First-principles data

[PBE] AgMg (R-3m): cell volume per atom = 19 Å³/atom; vs observed: AgMg (Pm-3m): volume = 18.16 Å³/atom (diffraction)